Simulation summary

| Crystal | Space group | expt. | Method | Result |
|---|---|---|---|---|
| MnBrF2 | P4/mmm | - | r2SCAN+U | net magnetic moment μ 1.00 μ_B/atom |
| monoclinic Cl7 O1 Sb1 | Cm | - | r2SCAN+D4 | energy above the convex hull of competing phases 127 meV/atom |
| orthorhombic F1 H1 Ni1 O1 | Pmn2_1 | - | a study of an altermagnet's splitting in HSE06 (with PBE+U's k-mesh correction) | mean altermagnetic spin-splitting energy calculated with the HSE06 hybrid functional 0.028 eV |
| tetragonal lithium beryllium silicate (Li2BeSiO4) | I-42m | - | r2SCANh | calculated band-gap energy 7.23 eV |
| rhombohedral Ag1 F3 Pd1 | R-3c | - | r2SCAN | calculated minimum direct band gap 1.94 eV |
| monoclinic Mo3 S4 | Cm | Mo3 S4 (R-3): volume = 18.99 Å³/atom (diffraction) | r2SCAN | volume per atom 18.3 Å^3/atom |
| Ba2CaWO6 | Fm-3m | Ba2CaWO6 (I4/m): volume = 14.76 Å³/atom (diffraction) | HSE06 | volume per atom 14.8 Å^3/atom |
| monoclinic Hf1 O6 Te2 | P2_1/c | - | PBE | net magnetic moment μ 0.00 μ_B/atom |